Simulation summary

At the PBE+D3(BJ) level, a Te(Sb)^× center in BiSbTe3 (C2/m, monoclinic) (30-atom cell, from the pure elements) shows a defect formation enthalpy ΔHf of 0.81 eV.
At the DFT-LDA level, the (10-10) surface of wurtzite InAs (3.8 Å film) shows a conduction band minimum below the vacuum level of 4.08 eV. In experiments on InAs (F-43m), the electron affinity is 4.9 eV.